When Cs2PdS2(010) surface (space group Immm) (14.7 Å film) is calculated with HSE, the calculated smallest direct gap is 1.967 eV.
We ran r²SCAN on ordered CdS0.2Se0.6Te0.2(11-20) surface (space group R3m) (8.6 Å film) and found that its calculated smallest direct gap is 1.764 eV.
We ran GW (G0W0 from r2SCAN) on the (0001) surface of MgNiO3 (space group R-3) (9.0 Å film) and found that its calculated smallest direct gap is 3.469 eV.
We ran optB88-vdW on ZrS2 (space group P21/m) and found that its calculated smallest direct gap is 1.292 eV.
When the (110) surface of Ag2PdO2 (space group C2/m) (11.3 Å film) is calculated with mBEEF, the calculated smallest direct gap is 0.508 eV.
We ran HSE on a film with its surfaces parallel to the (11-20) planes of MgSn2As2 (about 8 Å thick (on the ordered crystal's own axes), with Pb for the outermost Sn) and found that its calculated smallest direct gap is 0.388 eV.
We ran GGA-PBEsol on Cd3SnSe4 (space group I-42m) and found that its calculated smallest direct gap is 1.479 eV.
We ran GW (G0W0 from PBEsol) on SrCuSeF(100) surface (space group P4/nmm) (6.0 Å film) and found that its calculated smallest direct gap is 2.328 eV. Experimentally, SrCuSeF (P4/nmm) has an optical gap of 2.8 eV (at an unstated temperature, by optical transmission, on a film).